We ran PET-OMat-S (machine-learned potential) on Nb3Mo3AgAl (Pmm2) and found that its volume is 17 Å³/atom. When Ti3Co3Ge2Si (P-6) (+1.2% axial strain in the [1-100] direction) is calculated with MACE-MPA-0 (machine-learned potential), the volume is 14 Å³/atom. When ordered Hg0.5Zn0.5Te (P3m1) is calculated with MACE-MPA-0+D3(BJ) (machine-learned potential), the volume is 32 Å³/atom. When Mg3ZnO4 (P4/mmm) (-3.6% uniaxial strain along [001]) is calculated with rigid-ion Morse (force field), the volume is 9 Å³/atom. When Sb (Pm-3m) is calculated with PBE (remark: doubtful), the volume is 30 Å³/atom. As measured, it has a volume of 31.55 Å³/atom (diffraction). We ran optB88-vdW on 3R-MoS2 (P = 6 GPa) and found that its volume is 17 Å³/atom. Experimentally, MoS2 (R3m) at ambient pressure has a volume of 17.73 Å³/atom (diffraction). When ZrSF2 (P4/mmm) is calculated with PBEsol, the volume is 21 Å³/atom. When GeSi2N4 (Pm) (+1.5% equibiaxial strain in (001)) is calculated with MACE-MPA-0 (machine-learned potential), the volume is 11 Å³/atom. When PbCdTe2 (R-3m) is calculated with PET-OMat-S (machine-learned potential), the volume is 32 Å³/atom. We ran SCAN on BaZrO2Se (P4/mmm) and found that its volume is 20 Å³/atom. We ran rev-vdW-DF2 on Sb2S3 (R-3m) and found that its volume is 25 Å³/atom. Measurements on Sb2S3 (Pnma) find a volume of 24.37 Å³/atom (diffraction). When Ca2Cd6SiGe (P4mm) (-2.4% uniaxial strain along [001]) is calculated with PBEsol, the volume is 23 Å³/atom.